## La2SSe2 [P-6m2, #187], biaxial ε∥ = -0.5%, (10-10) plane
GW (G0W0@PBE) results
theoretical energy band gap: 1.99 eV

## GeZrO3 [Amm2], at 1.5 GPa
HSE03 results
theoretical energy band gap: 3.19 eV

## Ga2NP [R3m]
r2SCAN results
ΔHf: -0.31 eV/atom

## HgZn5Te6 [P3m1, #156]
LDA results
cell volume per atom: 27.7 Å3/atom

## In2CdSe4 [Ama2, #40]
PBEsol results
cell volume per atom: 28.3 Å3/atom

## ScBN2 [P3m1, #156], external pressure of 5 GPa
PBE results
cell volume per atom: 9.9 Å3/atom

## Ti3ScN4 [Pm-3m, #221]
PET-OMAD-S (machine-learned potential) results
ΔHf: -1.99 eV/atom

## TiMoCoNi [F-43m]
PET-OMat-S (machine-learned potential) results
cell volume per atom: 13.0 Å3/atom

## Pb2HfTiO6 [P4mm]
PBE results
cell volume per atom: 14.0 Å3/atom

## W2SSe3 [P3m1]
LDA results
effective mass of electrons: 0.44 m_e

## NbCrCN [P3m1], +3% biaxial strain in the (11-20) plane
PBE results
N(E) within ~0.2 eV of EF: 0.183 states/eV per atom
E_strained − E_unstrained: 34.54 meV/atom
⟨σ∥⟩ (tension positive): 18.50 GPa

## HfSiO4 [I-4m2, #119]
mBJ results
directionally averaged hole effective mass (harmonic mean): 3.284 m_e

## LiMnPO4 [Pnma], -1.5% uniaxial strain along [001]
PBEsol results
remark: not the ground state; doubtful
effective mass of electrons: 2.51 m_e

## 2H-TaS2
r2SCAN+D3(BJ)-ATM results
remark: without LO-TO splitting
highest Γ-point phonon frequency: 406 cm^-1
expt.: highest zone-centre phonon 404 cm⁻¹ (2H, single crystal, 300 K, Raman spectroscopy)

## MnF2 [P4_2/mnm, #136], lattice parameters set to NiF2 values
HSE06 results
net magnetization: 0.00 μ_B/atom

## PtZrAs2Cl2 [P2/m, #10], external pressure of 1.5 GPa
r2SCAN+D3(BJ) results
N(E) within ~0.2 eV of EF: 0.328 states/eV per atom

## InGaPAs [P3m1]
r2SCANh results
theoretical Eg^dir: 0.752 eV

## Pb2HfZrO6 [R3m]
GW (G0W0@PBE) results
theoretical energy band gap: 3.50 eV

## kesterite-type ZnCu2GeTe4, biaxial ε∥ = +0.8%, (001) plane
r2SCAN results
a-axis length: 6.070 Å
cell length c: 11.89 Å
density: 5.881 g/cm³
average distance from each atom to its closest neighbor: 2.585 Å
minimum first-shell distance around Zn: 2.643 Å
maximum first-shell bond length around zinc: 2.643 Å
expt.: unstrained ZnCu2GeTe4 (stannite, I-42m): density 6.067 g/cm³ (300 K, X-ray)

## TiPbS3 [Pm-3m, #221], external pressure of 3 GPa
r2SCAN results
N(E) within ~0.2 eV of EF: 0.215 states/eV per atom

## SrPdGa3 [Cmcm], +2% uniaxial strain along [100]
LDA results
theoretical energy band gap: 0.00 eV

## SnIn2Ag3 [P4/mmm, #123]
MACE-MPA-0 (machine-learned potential) results
remark: without LO-TO splitting
highest Γ-point phonon frequency: 103 cm^-1

## HfTi2O5 [Cm, #8], +2.4% biaxial strain parallel to (001), zero out-of-plane strain
PBEsol results
N(E) within ~0.4 eV of EF: 0.422 states/eV per atom
E_strained − E_unstrained: 17.21 meV/atom
⟨σ∥⟩ (tension positive): 9.258 GPa

## Ge3SiC2 [P3m1, #156], external pressure of 3 GPa
GFN1-xTB (tight binding) results
N(E) within ~0.2 eV of EF: 0.407 states/eV per atom

## Zn2VSc [P4/mmm, #123], [100], [001] shear strain component = +3.6%
PBEsol results
net magnetization: 0.39 μ_B/atom

## Al6NiCoRu [P-3m1, #164], 0% unlike-species pairs, P-3m1 ordering
PBEsol results
ΔHf: -0.33 eV/atom

## VMgAsO6 [Cm, #8], +1.5% [001] uniaxial strain
r2SCAN results
cell volume per atom: 12.3 Å3/atom

## AlGaIn2O6 [R3, #146]
PBE results
theoretical energy band gap: 1.96 eV

## SbB2N3 [R-3c]
rev-vdW-DF2 results
cell volume per atom: 10.8 Å3/atom

## tetragonal TiSrO3
MACE-MPA-0+D3(BJ) (machine-learned potential) results
remark: without LO-TO splitting
highest Γ-point phonon frequency: 825 cm^-1
expt.: TiSrO3 (cubic perovskite, Pm-3m): highest zone-centre phonon 546 cm⁻¹ (earlier experimental reports)

## β-GaSe [P63/mmc], -1% biaxial strain in the (0001) plane
LDA results
E_strained − E_unstrained: 1.899 meV/atom
⟨σ∥⟩ (tension positive): -1.260 GPa

## Sr4SbNbS8 [C2/m]
PBE results
density: 3.668 g/cm³
average distance from each atom to its closest neighbor: 2.630 Å
a-axis length: 15.85 Å
lattice parameter b: 5.027 Å
cell length c: 9.854 Å
lattice parameter β (conventional cell): 108.7 degrees